Simulation summary

PET-OMat-S (machine-learned potential) gives orthorhombic Ba₂In₂O₅ ((001) biaxial strain, ε = +1%) a volume of 17.9 Å³ per atom. Measurements on unstrained Ba2In2O5 (Ima2) find a volume of 16.97 Å³/atom (diffraction).
DFT (LDA) gives Ir₈Li₃HgGe₄ (I4/mmm, no. 139) (remark: doubtful) a density of states within about 0.4 eV of the Fermi level of 0.264 states/eV per atom.